LaGe5 (Immm): theory against experiment

Band gap: lab: 0 eV (a metal, no gap) | calculated: DFT-PBEsol 0.00 eV; r2SCAN+SOC 0.00 eV; vdW-DF-cx 0.00 eV; vdW-DF3-opt1 0.00 eV; r2SCAN+rVV10 0.00 eV; AM05 0.00 eV; DFT-r2SCAN 0.00 eV; DFT (LDA) 0.00 eV; DFT-HSE06 0.00 eV; SOGGA11 0.00 eV
Superconducting temperature: lab: 7 K (by magnetic susceptibility and resistivity, on a powder) | calculated: isotropic Eliashberg theory in PBEsol 5.6 K; DFT-r2SCAN 7.7 K; anisotropic Eliashberg theory in PBEsol 5.8 K; r2SCAN, by Allen and Dynes formula 8.4 K; r2SCAN, by McMillan's formula 7.8 K